Simulation summary

Task: estimate the r²SCAN result for Ti2C (space group P-3m1).
Answer: lattice constant a 3.059 Å, lattice constant c 4.915 Å, density 4.492 g/cm³, mean distance to the nearest neighbour 2.113 Å and mean distance from Ti to its 3 nearest neighbours 2.113 Å

Q: What does HSE give for Fe5Hf (space group F-43m) (at 7.5 GPa)?
A: The lowest optical phonon at the zone centre (negative if imaginary) is 167.4 cm⁻¹.

Q: What does rVV10 give for TiZr3SeTe7 (space group Pm)?
A: The computed band gap is 0.00 eV.

Task: estimate the HSE result for Zn3AuCu2 (space group P4/mmm).
Answer: volume 14.0 Å³/atom

Task: estimate the LDA result for Y6P3Te2S (space group C2/m).
Answer: density of states within about 0.4 eV of the Fermi level 0.353 states/eV per atom

Task: estimate the r2SCAN+rVV10 result for Na2AgCl3 (space group Immm) (-1% biaxial strain in the (001) plane).
Answer: energy relative to the unstrained cell 0.756 meV/atom and mean in-plane stress, positive in tension -0.572 GPa

Task: estimate the r²SCAN result for Sc3Sb2Se (space group Immm).
Answer: volume 23.8 Å³/atom

Q: What does rSCAN give for IrAuS2 (space group R-3m) (remark: doubtful: it includes the strain energy of another functional's geometry)?
A: The energy of formation is -0.45 eV/atom.

Q: What does PET-OMat-S (machine-learned potential) give for In3AuCa2 (space group Cm)?
A: The volume is 26.2 Å³/atom.

When PdNa2O3 (hexagonal, α-NaFeO2 type, R-3m) is measured, the density is 4.92 g/cm³ (X-ray density, X-ray diffraction).
Task: estimate the r²SCAN result for PdNa2O3 (space group C2/m).
Answer: lattice constant a 5.374 Å, lattice constant b 9.308 Å, lattice constant c 5.590 Å, density 5.035 g/cm³, mean distance to the nearest neighbour 2.115 Å and β of the conventional cell 109.0 °

Q: What does MACE-MPA-0+D3(BJ) (machine-learned potential) give for Al3GaInP5 (space group Imm2) (+1% biaxial strain in the (001) plane, other dimensions held)?
A: The energy relative to the unstrained cell is 2.621 meV/atom and the mean in-plane stress, positive in tension is 1.942 GPa.

Task: estimate the LDA result for RhSrKF6 (space group P312) (+0.5% biaxial strain in the (11-20) plane).
Answer: volume 15.6 Å³/atom

Measurements on unstrained BiS2 (C2/m) find an optical gap of 1.1 eV (at an unstated temperature, by UV-Vis-NIR spectroscopy).
Task: estimate the HSE06+D3(BJ) result for BiS2 (space group P-1) (on the lattice of BiSe2).
Answer: computed band gap 1.43 eV

Task: estimate the r²SCAN result for NbCaNO2 (space group I4cm).
Answer: energy of formation -2.52 eV/atom

Task: estimate the r²SCAN result for BeMgGe2P4 (space group I-4) (-3.6% biaxial strain in the (001) plane) (remark: without LO-TO splitting).
Answer: top optical phonon 570 cm-1

Q: What does PET-MAD-S 1.6 (machine-learned potential) give for Al2Nb4MoW5 (space group Cm)?
A: The volume is 16.3 Å³/atom.

Q: What does HSE give for BiRhHf (space group F-43m)?
A: The computed smallest direct gap is 0.756 eV.

Q: What does HSE06+D3 give for YSeI (space group Pmmn) (-3% biaxial strain in the (001) plane) (remark: without LO-TO splitting)?
A: The top optical phonon is 238 cm-1.

Q: What does PET-OMat-S (machine-learned potential) give for Mo2IrNiCu2Al2 (space group P-4m2) (remark: doubtful: it relaxed to a cell whose proportions differ from the given one's by over 8%)?
A: The energy of formation is -0.11 eV/atom.

Q: What does GGA-PBEsol give for AgYSe2 (space group C2)?
A: The volume is 23.8 Å³/atom.

Q: What does r²SCAN give for Ga3In3Se2STe3 (space group P1)?
A: The mean electron mass is 0.23 m_e.

Q: What does LDA give for TaGeSe2 (space group P-6m2)?
A: The volume is 20.9 Å³/atom.

Q: What does EAM (force field) give for Ni4Ti (space group I4/m) (remark: without LO-TO splitting)?
A: The top optical phonon is 326 cm-1.

Q: What does PET-OMAD-S+D3(BJ) (machine-learned potential) give for Au4Se4BrCl3 (space group P1)?
A: The transverse speed of sound in a polycrystal is 1.169 km/s and the elastic Debye temperature is 135.0 K.

Task: estimate the SevenNet-l3i5 (machine-learned potential) result for W5Ta (space group P-3m1).
Answer: energy of formation -0.10 eV/atom

Q: What does HSE give for Ga2Al3P3Bi2 (space group Imm2)?
A: The computed smallest direct gap is 0.893 eV.

Q: What does GGA-PBEsol give for NiVSb (space group F-43m) (at 2.5 GPa) (remark: without LO-TO splitting)?
A: The top optical phonon is 238 cm-1.

Task: estimate the r²SCAN result for Mg4HgSe4Te (space group Imm2).
Answer: volume 28.3 Å³/atom

Task: estimate the r²SCAN result for SrAg4Sb2 (space group R-3m) (+3% uniaxial strain along [11-20], other dimensions held).
Answer: lowest optical phonon at the zone centre (negative if imaginary) 24.33 cm⁻¹

Q: What does PET-OMAD-S (machine-learned potential) give for In3GaP2Sb2 (space group Cm)?
A: The energy of formation is -0.12 eV/atom.

Task: estimate the MACE-MPA-0 (machine-learned potential) result for RuTiO3 (space group R-3) (remark: doubtful: it relaxed to a cell whose proportions differ from the given one's by over 8%; without LO-TO splitting).
Answer: top optical phonon 548 cm-1

Measurements on BeO (P63mc) at ambient pressure find a thermal conductivity of 240 W/(m K) (99.5% pure ceramic).
Q: What does PET-OMat-S (machine-learned potential) give for BeO (space group Pm-3n) (at 5 GPa)?
A: The lowest optical phonon at the zone centre (negative if imaginary) is 325.7 cm⁻¹, the mean lattice thermal conductivity at 300 K is 70.57 W/(m K) and the mean lattice thermal conductivity at 300 K with a single isotope of each element is 70.76 W/(m K).